{"formula": "Ba2Mn2OSb2", "sg": "P6_3/mmc", "xc": "GGA-PBEsol", "remark": "not the ground state", "V/N [Å³ per atom]": 26.2, "expt.": "volume 27.50 Å³/atom (diffraction)"}
{"formula": "BaCdPb2", "sg": "Amm2", "xc": "GGA-PBEsol", "V/N [Å³ per atom]": 35.3}
{"formula": "Ni3SSe2", "sg": "Cmcm", "xc": "MACE-MPA-0 (machine-learned potential)", "V/N [Å³ per atom]": 17.0}
{"formula": "zincblende AlP", "sg": "F-43m", "case": "(001)-plane biaxial strain: +2%", "xc": "GGA-PBEsol", "E_strain [meV atom⁻¹]": 6.159, "avg. in-plane stress (+ = tension) [GPa]": 2.365}
{"formula": "WSe2", "case": "sheet", "xc": "GGA-PBE", "length of lattice vector a [Å]": 3.322, "mean nearest-neighbour (NN) spacing [Å]": 2.550, "thickness between the outermost atoms [Å]": 3.361, "shortest Se–neighbor distance in the first coordination shell [Å]": 2.550, "longest Se–neighbour distance in the first coordination sphere [Å]": 2.550}
{"formula": "rocksalt NY", "xc": "GGA-PBE", "formation energy from the elements [eV per atom]": -1.72, "expt.": "formation enthalpy -71.5 kcal/mol (fcc, 298 K)"}
{"formula": "AsO8PSc2", "sg": "I-4m2", "xc": "SevenNet-0+D3(BJ) (machine-learned potential)", "lowest optical-branch frequency at the BZ center (negative for an imaginary mode) [cm⁻¹]": 99.05}
{"formula": "Zr3VN4", "sg": "Pm-3m", "case": "+1% biaxial strain in the (001) plane, other dimensions held", "xc": "GGA-PBE", "mean density of states in a window of roughly ±0.4 eV centred on EF [states/eV per atom]": 0.287, "maximum spin magnetic moment on a single atom [Bohr magnetons]": 1.706, "E_strain [meV atom⁻¹]": 4.240, "avg. in-plane stress (+ = tension) [GPa]": 5.883}
{"formula": "B3Co4", "sg": "C2/c", "xc": "PET-OMat-S (machine-learned potential)", "arithmetic mean of the Voigt and Reuss shear moduli [GPa]": 96.14, "aggregate Young's modulus Y (VRH) [GPa]": 256.8, "Poisson's ratio (Voigt–Reuss–Hill average)": 0.336, "polycrystalline longitudinal sound velocity [km/s]": 7.107, "transverse sound velocity vt of the polycrystalline aggregate [km/s]": 3.535, "Debye temperature from elastic wave velocities [K]": 584.1}
{"formula": "HfS2Se2Zr", "sg": "P-3m1", "case": "uniaxial strain ε = +1% along [1-100]", "xc": "HSE06@PBE", "computed lowest direct bandgap [eV]": 1.673}
{"formula": "LaO6SbSrZn", "sg": "F-43m", "xc": "PBEsol+U", "V/N [Å³ per atom]": 12.6}
{"formula": "Hf3SiO8", "sg": "C2/m", "xc": "HSE06@PBE", "computed lowest direct bandgap [eV]": 4.518}
{"formula": "ordered Cd0.5Zn0.5Te", "sg": "P-4m2", "xc": "HSE", "computed lowest direct bandgap [eV]": 1.974}
{"formula": "AgAl2Ni2", "sg": "R-3m", "xc": "PET-OMat-S (machine-learned potential)", "formation energy from the elements [eV per atom]": -0.12}
{"formula": "HfNb3S8", "sg": "P-3m1", "xc": "PBE+D3(BJ)", "length of lattice vector a [Å]": 6.771, "cell length c [Å]": 5.726, "mass per unit volume [g/cm³]": 5.213, "mean nearest-neighbour (NN) spacing [Å]": 2.477}
{"formula": "N2ScY", "sg": "P3m1", "case": "fixed ScInN2 cell", "xc": "r²SCAN", "me* [m_e]": 0.61}